| formula | symmetry | case | method | remark | result | measured |
|---|---|---|---|---|---|---|
| Sn3SiO8 | C2 | - | PBEsol | - | electron effective mass 0.28 m_e | - |
| GaAl2PAs2 | P3m1 | (11-20) face, 4.0 Å film | r2SCAN | - | ionization potential 5.87 eV | - |
| B1 ZnO | - | - | optB88-vdW | - | calculated band gap 1.05 eV | ZnO (P63mc): band gap 3.4 eV (0 K) |
| TaRuSb | F-43m | Ir substituting for Ru, 1 in 8 | PBE | doubtful: it includes the strain energy of another functional's geometry | substitution energy 0.31 eV | - |
| SiC | R-3m | - | PBEsol | - | volume 10.9 Å³/atom | SiC (24-layer polytype, R3m): volume 10.37 Å³/atom (diffraction) |
| Hf2TiVN4 | P2/m | Bi substituting for V, 1 in 4 | r2SCAN | - | density of states within about 0.4 eV of the Fermi level 0.301 states/eV per atom; spin polarisation near the Fermi level -16.15 %; net spin moment of the cell 0.727 μB; largest spin moment on one atom 1.866 μB | - |
| KNaLi2Se2 | P4mm | neutral K-on-Na antisite, 24-atom cell | PBE | - | mean outward shift of the defect site's first shell of neighbours 0.024 Å; largest shift of a host atom 0.092 Å | - |
| BaHg | Pm-3m | (110) surface, 14.4 Å film | PBE | - | work function 2.51 eV | - |